## MoGeO2 (C2/m), -3% biaxial strain in the (010) plane
HSE06 results
calculated electronic band gap: 0.00 eV

## LiYF4 (P4/mmm)
r2SCAN results
calculated minimum direct energy gap: 7.731 eV
experimental value: LiYF4 (scheelite, I41/a): band gap = 10.3 eV (single crystal)

## InGa3P3As (R3m), on the lattice of InGa3P3Sb
HISS results
calculated minimum direct energy gap: 1.713 eV

## monoclinic BaSrY₂Se₆ (Cm, #8)
MACE-MPA-0+D3(BJ) (machine-learned potential) results
remark: doubtful: it relaxed to a cell whose proportions differ from the given one's by over 8%
K_0: 35 GPa

## tetragonal SrMgAgSi₂ (I4̄m2, #119)
SG4 results
N(E) within ~0.2 eV of E_F: 0.218 states/eV per atom

## tetragonal RuPt₂AgAl₂ (P4̄m2, #115)
LDA results
N(E) within ~0.2 eV of E_F: 0.700 states/eV per atom

## orthorhombic Ga₃Al₂AsP₄ (Imm2, #44)
PET-OMat-S (machine-learned potential) results
formation energy: -0.47 eV per atom

## RbLi2SeCl (I4mm)
PET-OMAD-S (machine-learned potential) results
Hill-averaged shear modulus G_H: 10.40 GPa
E_VRH: 26.29 GPa
elastic stiffness constant C11: 50.02 GPa
elastic stiffness constant C12: 0.48 GPa
elastic stiffness constant C13: 7.75 GPa
elastic stiffness constant C33: 35.68 GPa

## monoclinic ScAlN₂ (P2/m, #10)
HSE06 results
calculated minimum direct energy gap: 1.900 eV

## triclinic MgZnSeS (P1, #1)
PBEsol results
formation energy: -0.96 eV per atom

## ZrScInAl (I4/mmm)
HSE06 results
N(E) within ~0.2 eV of E_F: 0.540 states/eV per atom

## C15 TiCr₂
HSE06 results
N(E) within ~0.2 eV of E_F: 0.329 states/eV per atom

## rhombohedral Na₃Ag₃As₂ (R3̄m, #166)
PBEsol results
volume: 22.7 Å³ per atom

## tetragonal Rb₂NiBr₅ (I4mm, #107), on the lattice of Cs2NiBr5
PBEsol results
net spin moment: 0.12 μB/atom

## rhombohedral LiN₃ (R3̄m, #166)
PBEsol results
remark: without LO-TO splitting
ω_max(Γ): 2239 cm-1
experimental value: LiN3 (C2/m): highest zone-centre phonon = 2092 cm⁻¹ (infrared-active asymmetric azide stretch)

## IrBiS (Pca21)
PBEsol results
remark: doubtful
average electronic part of the relative permittivity: 22.85
average lattice thermal conductivity at room temperature: 16.72 W/m·K
average κ_L at room temperature (isotopically pure): 16.88 W/m·K
mean long-wavelength refractive index: 4.780